Compound  Symmetry  Case  Theory  Remark  Result  experiment
Zr2AgCd  P4/mmm  on the lattice of Zr2AgZn  SOGGA  without LO-TO splitting  top zone-centre optical mode 208 cm-1  -
V-Ti-Re compound V9Ti2Re  Cmmm  +2% equibiaxial strain in (010)  r²SCAN  -  N(E) within ~0.4 eV of E_F 1.447 states/eV per atom; E(ε) − E(0) 6.699 meV/atom; average in-plane stress (tensile positive) 3.360 GPa  -
SiP  R-3m  -  PBEsol0  -  calculated VBM–CBM gap 1.57 eV  SiP (Cmc21): band gap = 1.71 eV
Y-Pt-Ag compound YPt2Ag3  Imm2  -  r²SCAN+SOC  -  formation energy from the elements -0.48 eV per atom  -
Ni-Cu-Bi compound NiCuBi2  P-3m1  -  r²SCAN  -  theoretical density 11.05 g/cm^3; mean NN distance 2.665 angstrom; a 4.243 angstrom; lattice parameter c 5.207 angstrom; mean distance between the bismuth site and the 6 closest atoms 2.776 angstrom  -
Fr2HfF6  P-3m1  -  r²SCAN  -  ε(0) 7.6  -
Ba-Sr-Mg compound BaSrMg4  F-43m  -  GGA-PBEsol  without LO-TO splitting  top zone-centre optical mode 232 cm-1  -
yttrium nitride (YN2)  C2/c  -  r²SCAN  -  N(E) within ~0.2 eV of E_F 0.481 states/eV per atom; intraband plasma frequency ω_p (isotropic average) 4.554 eV; ρ_0λ averaged over transport directions 11.63 10⁻¹⁶ Ω m²  -
Hf-Cu-Zn compound Hf3CuZn2  P4/mmm  -  HSE  -  lowest ω_opt(Γ) (< 0 if imaginary) 76.84 cm-1  -
silver uranium oxide (Ag2UO4)  I4/mmm  -  HSE  -  lowest ω_opt(Γ) (< 0 if imaginary) 41.62 cm-1  -
Mg-Sc-Zr compound MgScZr  P4/nmm  -  r²SCAN  -  ρ × λ parallel to the c axis 51.62 10⁻¹⁶ Ω m²  -
V5Pd  Cmmm  -  HSE  -  N(E) within ~0.2 eV of E_F 0.598 states/eV per atom  -
Ir-Rh-Al compound Ir4RhAl5  P4/m  -  r²SCAN+SOC  -  formation energy from the elements -1.04 eV per atom  -
MgHg3S2Te2  R3m  +2% biaxial strain in the (0001) plane  vdW-DF2  without LO-TO splitting  top zone-centre optical mode 237 cm-1  -
orthorhombic BaSi2  -  -  GGA-PBEsol  doubtful  ⟨ε_∞⟩ 14.13; zero-frequency electronic refractive index (directional average) 3.759  -
titanium iridium cobalt germanide (TiIrCoGe)  I-4m2  +1% axial strain in the [001] direction  SG4  -  E(ε) − E(0) 0.943 meV/atom; axial stress under uniaxial loading (tensile positive) 2.499 GPa  -
gallium aluminum arsenide (GaAl3As4)  P-43m  -  r²SCAN  -  lowest ω_opt(Γ) (< 0 if imaginary) 88.93 cm-1; average lattice thermal conductivity at room temperature 49.16 W m-1 K-1; average κ_L at room temperature (isotopically pure) 49.96 W m-1 K-1  -
Na2TlBiI3Br3  P1  -  GGA-PBEsol  -  longitudinal wave velocity of the polycrystalline aggregate 2.004 km/s; isotropic aggregate V_S 0.923 km/s; Debye temperature from elastic constants 92.87 K  -
Lu8Si5C  I-4  on the lattice of Sc8Si5C  r²SCAN  -  calculated VBM–CBM gap 0.00 eV  -
thortveitite-type In2Si2O7  -  -  PET-MAD-S 1.6 (machine-learned potential)  without LO-TO splitting  top zone-centre optical mode 1123 cm-1  highest zone-centre phonon = 1175 cm⁻¹ (infrared spectroscopy)
NbBSe  R-3m  +1.5% uniaxial strain along [1-100], other dimensions held  r²SCAN+rVV10  -  N(E) within ~0.2 eV of E_F 0.200 states/eV per atom; E(ε) − E(0) 2.944 meV/atom; axial stress under uniaxial loading (tensile positive) 4.015 GPa  -
Sc2CSb  P63/mmc  lattice parameters set to Ti2CSb values  r²SCAN+SOC  -  calculated VBM–CBM gap 0.00 eV  -
Zr-Rh-Ni-In compound ZrRhNiIn  F-43m  -  r²SCAN  -  N(E) within ~0.2 eV of E_F 0.717 states/eV per atom; average band velocity magnitude at E_F 3.961 10⁵ m/s  -
Sr4Ag3AuP2Sb2  Imm2  -  PET-OMAD-S (machine-learned potential)  -  formation energy from the elements -0.77 eV per atom  -